DFT results

| Compound | Symmetry | System | Functional | Remark | Result | observed |
|---|---|---|---|---|---|---|
| GeBi₂Te₄ | R3̄m, No. 166 | under 4 GPa pressure | GFN1-xTB (tight binding) | - | cell volume per atom 26.8 Å3/atom | GeBi2Te4 (R-3m) at ambient pressure: volume = 29.61 Å³/atom (diffraction) |
| HfZrTe2Se2 | - | sheet | PW91 | - | calculated band gap 0.00 eV | - |
| Pb₂CuWO₆ | I4/m, No. 87 | ε_[001] = +2%, uniaxial | DFT (PBEsol) | - | cell volume per atom 12.7 Å3/atom | - |
| NbMoN2 | Pmm2 | - | PET-OMat-S (machine-learned potential) | without LO-TO splitting | maximum zone-center phonon frequency (no LO-TO splitting) 600 cm⁻¹ | - |
| Mn₄Ni₄P₇ | I4/mmm, No. 139 | - | DFT (PBE) | - | magnetization M 0.58 μB/atom | - |
| cubic BaTiO3 | Pm-3m | -1% biaxial strain in the (001) plane | PET-OMat-S (machine-learned potential) | - | softest optical mode frequency at q = 0 (negative if unstable) -268.0 cm⁻¹ | - |
| In8P3As5 | Pm | Pm order with 50% unlike pairs | GFN1-xTB (tight binding) | - | E − E(Pm order, 46% unlike pairs) -1.358 meV atom⁻¹ | - |
| MnPtO₃ | R3c, No. 161 | - | PET-OMat-S (machine-learned potential) | - | softest optical mode frequency at q = 0 (negative if unstable) 138.9 cm⁻¹ | - |
| Sn₃S₂Se | P3̄m1, No. 164 | - | DFT (PBEsol) | - | bulk modulus B 58 GPa | - |
| Ti₃SiO₈ | C2/m, No. 12 | - | DFT (PBE) | - | calculated band gap 1.53 eV | - |
| Ca₃AlNbO₇ | I4mm, No. 107 | - | SevenNet-l3i5 (machine-learned potential) | - | softest optical mode frequency at q = 0 (negative if unstable) -47.51 cm⁻¹ | - |
| AgCuAl₂ | P4mm, No. 99 | ε_[100] = -1.5%, uniaxial | PET-OMat-S (machine-learned potential) | - | cell volume per atom 15.3 Å3/atom | - |
| tin(II) oxide | Pmn2₁, No. 31 | - | revPBE+D3(BJ) | doubtful: it relaxed to a cell whose proportions differ from the given one's by over 8% | cell volume per atom 17.6 Å3/atom | SnO (P4/nmm): volume = 17.48 Å³/atom (diffraction) |
| ordered Mg₀.₅Cd₀.₅Se₀.₇₅Te₀.₂₅ | P3m1, No. 156 | - | PBE+D3(BJ) | - | calculated smallest direct gap 0.999 eV | - |
| titanium orthosilicate | P2, No. 3 | - | MACE-MPA-0+D3(BJ) (machine-learned potential) | - | cell volume per atom 15.0 Å3/atom | - |
| EuZnSi | Immm, No. 71 | - | DFT (PBEsol) | - | magnetization M 2.32 μB/atom | - |
| IrNiGeSi | Pm, No. 6 | - | r2SCAN+rVV10 | doubtful: it includes the strain energy of another functional's geometry | formation energy -0.48 eV/atom | - |
| Zr₃WRu₂Si₃ | Amm2, No. 38 | (001) plane strained biaxially by -1.5% | DFT (PBE) | - | a-axis length 3.482 angstrom; b lattice parameter 11.71 angstrom; c 7.050 angstrom; density 8.596 g/cm3; mean NN distance 2.565 angstrom; minimum distance from Ru to its nearest neighbors 2.418 angstrom | - |
| Sr₃AsBi | Pm3̄m, No. 221 | under 1.5 GPa pressure | DFT (r2SCAN) | - | cell volume per atom 38.3 Å3/atom | - |
| Fe2CoCu | P2/m | +3.6% biaxial strain in the (001) plane, other dimensions held | DFT (PBEsol) | - | average DOS within approximately ±0.2 eV of the Fermi level 0.967 states/eV per atom; average electron speed at the Fermi level 2.747 10⁵ m/s; spin polarisation in the vicinity of the Fermi level -61.68 %; largest local magnetic moment (spin contribution) 2.636 Bohr magnetons | - |
| In4Sb3P | P-43m | - | DFT (LDA) | doubtful | Vickers hardness (empirical model) 2.883 GPa; speed of sound (longitudinal, polycrystalline) 3.712 km s⁻¹; aggregate shear-wave velocity V_S 1.839 km s⁻¹; Θ_D (elastic) 194.7 K | - |
| GeSi₆ | R3m, No. 160 | - | hybrid DFT (HSE06) | - | calculated band gap 1.11 eV | - |
| Ti₂CN | Pmmn, No. 59 | - | GFN1-xTB (tight binding) | - | cell volume per atom 9.5 Å3/atom | - |
| ZrW2N3 | P-3m1 | on the lattice of ZrNb2N3 | DFT (PBEsol) | - | average DOS within approximately ±0.2 eV of the Fermi level 0.464 states/eV per atom | - |
| dolomite-type BaB2TiO6 | R-3 | +2% uniaxial strain along [0001] | DFT (PBEsol) | without LO-TO splitting | maximum zone-center phonon frequency (no LO-TO splitting) 1215 cm⁻¹ | - |
| ordered Sb₂S₁.₅Se₁.₅ | P2₁/m, No. 11 | (001) plane strained biaxially by -1% | r2SCAN+D3(BJ) | - | longest Sb bond length in the first coordination shell 3.460 angstrom; strain perpendicular to the (001) plane 1.000 % | - |
| cubic strontium zirconium trioxide | - | - | DFT (PBE) | - | Poisson's ratio ν_H in the Hill approximation 0.255; speed of sound (longitudinal, polycrystalline) 7.262 km s⁻¹; aggregate shear-wave velocity V_S 4.165 km s⁻¹; Θ_D (elastic) 564.1 K | SrZrO3 (Pnma): Poisson's ratio = 0.25 |
| CaH2O2 | P-3m1 | - | rev-vdW-DF2 | - | cell volume per atom 10.7 Å3/atom | volume = 10.84 Å³/atom (83 K, diffraction) |
| WMoS4 | - | sheet, +2% uniaxial strain in its plane, at right angles to a shortest lattice vector, other dimensions held | GFN1-xTB (tight binding) | - | reciprocal of the direction-averaged inverse hole effective mass 1.064 m_e; E(ε) − E(0) 3.572 meV atom⁻¹; uniaxial stress as force per unit width (positive for tension) 1.844 N/m | - |
| bismuth iron oxide | R3c, No. 161 | (101̄0) plane strained biaxially by -1% | DFT (LDA) | doubtful | average DOS within approximately ±0.2 eV of the Fermi level 0.672 states/eV per atom | - |
| ordered Hf₀.₅Zr₀.₅W₂ | F4̄3m, No. 216 | - | SevenNet-l3i5 (machine-learned potential) | - | formation energy -0.18 eV/atom | - |
| Zn₂HfSnO₆ | R3, No. 146 | (112̄0) plane strained biaxially by +0.8% | DFT (PBEsol) | - | electron effective mass 0.29 m_e | - |